Benchmark for CsMnP (P4/nmm)

Volume. In the lab it is 26.67 Å³/atom (diffraction). Calculations give 26.31 Å³/atom with r²SCAN+rVV10, 27.6 Å³/atom with r2SCAN, 29.26 Å³/atom with PBEsol and 30.61 Å³/atom with MACE-MPA-0 (machine-learned potential).

Lattice constant a. Experiment gives 4.28 Å (powder, 5 K, neutron diffraction) and 4.304 Å (295 K, neutron powder diffraction). Calculations give 3.809 Å with PBEsol.

Lattice constant c. Measurements give 8.737 Å (powder, 5 K, neutron diffraction) and 8.788 Å (295 K, neutron powder diffraction). Calculations give 12.1 Å with PBEsol.